We ran DFT (PBEsol) on NaLiTaNbO6 [R3] (remark: without LO-TO splitting) and found that its maximum zone-center phonon frequency (no LO-TO splitting) is 907 cm^-1.
We ran MACE-MPA-0 (machine-learned potential) on Sc2AlGaO6 [Cm] (remark: without LO-TO splitting) and found that its maximum zone-center phonon frequency (no LO-TO splitting) is 737 cm^-1.
When MgZnO2 [P-3m1] (under uniaxial strain of -2.4% in the [11-20] direction) is calculated with r2SCAN meta-GGA (remark: without LO-TO splitting), the maximum zone-center phonon frequency (no LO-TO splitting) is 678 cm^-1.
When In4P2AsSb [Cm] is calculated with PET-OMAD-S (machine-learned potential) (remark: without LO-TO splitting), the maximum zone-center phonon frequency (no LO-TO splitting) is 311 cm^-1.
When a nanosheet of HfSTe (+2.25% in-plane biaxial strain) is calculated with DFT (PBEsol) (remark: without LO-TO splitting), the maximum zone-center phonon frequency (no LO-TO splitting) is 292 cm^-1.
We ran r2SCAN meta-GGA on glaserite-type K3NaSe2O8 [P-3m1] (+1.5% uniaxial strain along [1-100]) (remark: without LO-TO splitting) and found that its maximum zone-center phonon frequency (no LO-TO splitting) is 929 cm^-1.
When Ga2AlP3 [I-4m2] (+1.5% biaxial strain in the (001) plane, other dimensions held) is calculated with MACE-MPA-0 (machine-learned potential) (remark: without LO-TO splitting), the maximum zone-center phonon frequency (no LO-TO splitting) is 412 cm^-1.
We ran MACE-MPA-0 (machine-learned potential) on Y2NiO4 [I4/mmm] (remark: without LO-TO splitting) and found that its maximum zone-center phonon frequency (no LO-TO splitting) is 505 cm^-1.
When rock-salt AgBr [Fm-3m] is calculated with DFT (PBE) (remark: without LO-TO splitting), the maximum zone-center phonon frequency (no LO-TO splitting) is 74 cm^-1. As measured, AgBr (Fm-3m) has a highest zone-centre phonon of 85 cm⁻¹ (25 K, far-infrared reflection).
When delafossite ScCuO2 [R-3m] (at 1.5 GPa) is calculated with DFT (PBEsol) (remark: without LO-TO splitting), the maximum zone-center phonon frequency (no LO-TO splitting) is 701 cm^-1.
When CuAu-ordered Ga2PAs is calculated with DFT-LDA (remark: without LO-TO splitting), the maximum zone-center phonon frequency (no LO-TO splitting) is 353 cm^-1.
We ran r2SCAN meta-GGA on BaCa [Pm-3m] (remark: without LO-TO splitting) and found that its maximum zone-center phonon frequency (no LO-TO splitting) is 127 cm^-1.
When a nanosheet of BN (-1% in-plane biaxial strain) is calculated with Tersoff (force field) (remark: without LO-TO splitting), the maximum zone-center phonon frequency (no LO-TO splitting) is 1727 cm^-1.
When rock-salt InN is calculated with r2SCAN meta-GGA (remark: without LO-TO splitting), the maximum zone-center phonon frequency (no LO-TO splitting) is 284 cm^-1. As measured, InN (F-43m) has a highest zone-centre phonon of 457 cm⁻¹ (film, Raman scattering).
When Ga6BSb7 [R3m] is calculated with PET-MAD-S 1.6 (machine-learned potential) (remark: without LO-TO splitting), the maximum zone-center phonon frequency (no LO-TO splitting) is 536 cm^-1.
When t-HfO2 (biaxial ε∥ = +2%, (001) plane) is calculated with DFT (PBEsol) (remark: without LO-TO splitting), the maximum zone-center phonon frequency (no LO-TO splitting) is 649 cm^-1. In experiments on unstrained HfO2 (P21/c), the highest zone-centre phonon is 773 cm⁻¹ (Raman scattering).
When rock-salt CsI is calculated with PET-MAD-S 1.6 (machine-learned potential) (remark: without LO-TO splitting), the maximum zone-center phonon frequency (no LO-TO splitting) is 62 cm^-1. When CsI (Pm-3m) is measured, the highest zone-centre phonon is 63.71 cm⁻¹ (measured phonon dispersion).
We ran DFT (PBE) on Si [C2/m] (biaxial ε∥ = +0.8%, (001) plane) (remark: without LO-TO splitting) and found that its maximum zone-center phonon frequency (no LO-TO splitting) is 522 cm^-1. Experimentally, unstrained Si (diamond cubic, Fd-3m) has a highest zone-centre phonon of 520.4 cm⁻¹ (Raman spectroscopy).
When HfTiN2 [P4/mmm] is calculated with PET-OMat-S (machine-learned potential) (remark: without LO-TO splitting), the maximum zone-center phonon frequency (no LO-TO splitting) is 533 cm^-1.
When 3R-MoSe2 [R3m] ((0001) plane strained biaxially by -3%, remaining dimensions unchanged) is calculated with PBE+D3(BJ) (remark: without LO-TO splitting), the maximum zone-center phonon frequency (no LO-TO splitting) is 355 cm^-1. Measurements on MoSe2 (2H, P63/mmc) find a highest zone-centre phonon of 353 cm⁻¹ (few layers, film, 2 layers, 300 K, confocal Raman).
When MoP [P-6m2] (-3% uniaxial strain along [11-20]) is calculated with r2SCAN meta-GGA (remark: without LO-TO splitting), the maximum zone-center phonon frequency (no LO-TO splitting) is 417 cm^-1. In experiments on unstrained MoP (P-6m2), the highest zone-centre phonon is 409 cm⁻¹ (single crystal, Raman at room temperature).
When HgCdTe2 [P63mc] (using the HgZnTe2 cell parameters) is calculated with MACE-MPA-0 (machine-learned potential) (remark: without LO-TO splitting), the maximum zone-center phonon frequency (no LO-TO splitting) is 165 cm^-1.
When cristobalite-type BPO4 [I-4] (-1% uniaxial strain along [110]) is calculated with r2SCAN meta-GGA (remark: without LO-TO splitting), the maximum zone-center phonon frequency (no LO-TO splitting) is 1126 cm^-1.
We ran SevenNet-l3i5 (machine-learned potential) on BiRuTi2O6 [R3] (remark: without LO-TO splitting) and found that its maximum zone-center phonon frequency (no LO-TO splitting) is 561 cm^-1.